Calculated properties

| crystal | space group | case | experiment | functional | remark | result |
|---|---|---|---|---|---|---|
| Pb7O4(BO3)Br3 | C2/c, No. 15 | - | - | rVV10 | - | a 16.407 Å; b lattice parameter 9.070 Å; lattice parameter c 21.532 Å; angle between the a and c axes 96.85 degrees |
| In2Te3 (indium(III) telluride) | Imm2, No. 44 | - | - | HSEsol | - | a 4.354 Å; b lattice parameter 13.097 Å; lattice parameter c 6.175 Å |
| KPb2Cl5 | P21/c | - | - | BLYP, Reuss's bound, as under hydrostatic pressure | - | K_0 7 GPa |
| Ba3Sr2Ti5O15 | C2/m, No. 12 | - | Ba0.6Sr0.4TiO3 (alloy, Pm-3m): refractive index = 2.25 (film, at 800 nm, Mn-doped) | RPBE | of the electrons alone, at long wavelengths | refractive index 2.56; n_max − n_min 0.00305 |
| rock-salt LiCl | Fm-3m | - | C44 = 24.95 GPa (single crystal, 295 K) | HSE06+D3 | - | elastic stiffness c33 73.6 GPa; elastic stiffness c44 30.2 GPa; elastic stiffness c66 30.2 GPa |
| PbF2 | Fm-3m | - | electronic permittivity = 2.9 (fluorite, approximate value) | HSEsol | - | electronic part of the relative permittivity (ε_el) 3.10 |
| defect chalcopyrite HgIn2Te4 | I-4 | - | a = 6.186, c = 12.37 Å (defect chalcopyrite, 298 K, structure assignment marked uncertain) | r2SCANh | - | a 6.344 Å; lattice parameter c 12.535 Å |
| CsCl-type PdIn | - | - | a = 3.25 Å (B2) | AM05 | - | a 3.243 Å |
| CuP2 (copper diphosphide) | P21/c, No. 14 | - | formation enthalpy = -121 kJ/mol (298 K) | revPBE | - | formation energy per atom -0.11 eV/atom |
| antifluorite sodium oxide | - | - | volume = 14.25 Å³/atom (diffraction) | PBEsol | - | cell volume per atom 14.1 A^3/atom |
| beta-gallium(II) sulfide | - | at the r2SCAN+rVV10 geometry | smallest direct gap = 3.05 eV (hexagonal) | an optimally tuned hybrid with spin-orbit coupling | - | calculated smallest direct gap 3.20 eV |
| Yb (ytterbium) | Fm-3m, No. 225 | - | a = 5.46 Å (fcc, 298 K) | optB88-vdW | - | a 5.117 Å |